Calculated properties

In2BiSe (space group R-3m) by DFT-PBEsol => density of states within about 0.2 eV of the Fermi energy 0.419 states/eV per atom, mean Fermi velocity ⟨vF⟩ 8.704 10⁵ m/s
Fe2Co (space group I4/mmm, tetragonal), at 12 GPa by DFT-PBEsol => calculated band-gap energy 0.00 eV
MgGa2O4 (magnesium gallium oxide) (space group Cmcm, orthorhombic) by DFT-PBEsol (remark: without LO-TO splitting) => highest Γ-point phonon frequency 696 1/cm; vs observed: MgGa2O4 (alloy, Fd-3m): highest zone-centre phonon 744 cm⁻¹ (Raman)
RuRhPt2Al4 (space group P4mm) by WC => density of states within about 0.2 eV of the Fermi energy 0.289 states/eV per atom